Calculated properties

As measured, Sn2ZnSr2OS6 (P-421m) has a band gap of 3.52 eV (tetragonal). At the AM05 level, Sn2ZnSr2OS6 (P-42_1m) shows a calculated E_g of 1.97 eV. As measured, BAs (F-43m) has a band gap of 1.82 eV (zincblende). According to LAK, cubic BAs (F-43m) (on the r2SCAN structure) has a calculated E_g of 1.72 eV. In experiments on Tl2Te3 (C2/c), the band gap is 0.7 eV. According to vdW-DF3-opt2, Tl2Te3 (Cc) has a calculated E_g of 0.27 eV. In experiments on MnO (Fm-3m), the band gap is 3.7 eV. At the G0W0@r²SCAN+U with spin-orbit coupling level, rock-salt manganese monoxide (on the r2SCAN+U structure) shows a calculated E_g of 3.10 eV. At the mBJ level, γ-germanium(IV) nitride (on the r2SCAN structure) shows a calculated E_g of 3.50 eV. At the revTPSS level, antifluorite potassium monoxide shows a calculated E_g of 1.95 eV. In the lab, PtS2 (P-3m1) shows a band gap of 0.95 eV. According to HISS, 1T-platinum(IV) sulfide (on the r2SCAN+rVV10 structure) has a calculated E_g of 1.55 eV. In experiments on Cs2Ag2TiS4 (P42/mcm), the optical gap is 2.44 eV (at an unstated temperature, from optical measurements). At the G0W0@PBE level, cesium silver titanium sulfide (Cs2Ag2TiS4) (P4_2/mcm) (on the r2SCAN+rVV10 structure) shows a calculated E_g of 2.90 eV. According to PBE0, orthorhombic barium hydride has a calculated E_g of 4.54 eV. At the LAK level, tetragonal calcium tungsten oxide (on the r2SCAN structure) shows a calculated E_g of 4.79 eV. Experimentally, B4C (R-3m) has a band gap of 2.09 eV (optical measurements). At the r²SCAN+D4 level, B4C (Cm) shows a calculated E_g of 3.22 eV. According to LDA, Cu2O(SO4) (copper oxysulfate) (C2/m) has a calculated E_g of 0.00 eV. Experimentally, Cu4O3 (I41/amd) has a band gap of 1.34 eV (film, UV-visible transmission). According to HSE06, Cu4O3 (I41/amd) (on the r2SCAN structure) has a calculated E_g of 2.50 eV. When MgTiO3 (R-3) is measured, the band gap is 3.7 eV (geikielite). At the HSEsol level, geikielite (magnesium metatitanate) (R-3) shows a calculated E_g of 5.40 eV. In experiments on ZnGeAs2 (I-42d), the band gap is 1.16 eV (chalcopyrite). According to evGW0, chalcopyrite zinc germanium arsenide (on the r2SCAN structure) has a calculated E_g of 1.11 eV. Experiment gives Cs2CdSn3Se8 (P212121) a band gap of 2.16 eV (orthorhombic). At the r²SCANh level, Cs2CdSn3Se8 (P212121) shows a calculated E_g of 2.29 eV. At the PBE0 level, antifluorite Li2Te (Fm-3m) shows a calculated E_g of 3.83 eV. At the LC-ωPBE level, PbCsI2Br (Pnma) (on the r2SCAN+rVV10 structure) shows a calculated E_g of 6.44 eV. Experimentally, Li2ZrO3 (C2/c) has a smallest direct gap of 5.5 eV (powder, UV-vis diffuse reflectance). At the PBE0 level, m-lithium metazirconate shows a calculated E_g of 6.35 eV. As measured, CuGaTe2 (I-42d) has a band gap of 1.24 eV (at about 300 K). At the HSE06 level, chalcopyrite CuGaTe2 (I-42d) (on the r2SCAN+rVV10 structure) shows a calculated E_g of 1.39 eV. According to HSE06, corrected for spin-orbit coupling, HfB2O5 (P2_1/c) has a calculated E_g of 6.30 eV. Experiment gives CaAlSiN3 (orthorhombic, Cmc21) a band gap of 4.91 eV. According to mBJ, CaAlSiN3 (CASN) (Cc) (on the r2SCAN structure) has a calculated E_g of 4.56 eV. At the HSEsol level, cubic perovskite rubidium cobalt fluoride shows a calculated E_g of 4.83 eV. At the CAM-B3LYP level, potassium copper gallium selenide (K2CuGa3Se6) (C2/c) (on the r2SCAN+rVV10 structure) shows a calculated E_g of 4.96 eV. At the r2SCAN level, dysprosium gallium garnet (DGG) (remark: 4f levels left out) shows a calculated E_g of 4.20 eV. Measurements on OsP2 (Pnnm) find an optical gap of 1.2 eV (ceramic, 298 K, approximate, sintered sample, diffuse reflectance). At the HSE06 level, marcasite-type osmium diphosphide (on the r2SCAN structure) shows a calculated E_g of 1.41 eV. When ZnNa2Ge2Se6 (tetragonal) is measured, the band gap is 2.36 eV. According to CAM-B3LYP, ZnNa2Ge2Se6 (I4/mcm) (on the r2SCAN+rVV10 structure) has a calculated E_g of 4.86 eV. According to CAM-B3LYP, CsSbS2 (P21/c) (on the r2SCAN+rVV10 structure) has a calculated E_g of 5.29 eV. Experiment gives ThO2 (Fm-3m) a band gap of 5.75 eV. According to HSE06+D3, cubic thorium oxide has a calculated E_g of 6.15 eV. Experimentally, NiPS3 (C2/m) has an optical gap of 1.8 eV (roughly, the onset of absorption above weak d–d peaks, between 10 and 400 K, by spectroscopic ellipsometry, on a single crystal). At the BEEF-vdW level, NiPS3 (nickel thiophosphate) (C2/m) shows a calculated E_g of 0.88 eV. At the HSE06 level, YCd4O10B3 (Cm) (on the r2SCAN structure) shows a calculated E_g of 3.75 eV. When Al2O3 (R-3c) is measured, the optical gap is 8.7 eV (alpha (corundum), optical absorption). At the HSE06 level, alpha-Al2O3 (R-3c) shows a calculated E_g of 8.16 eV.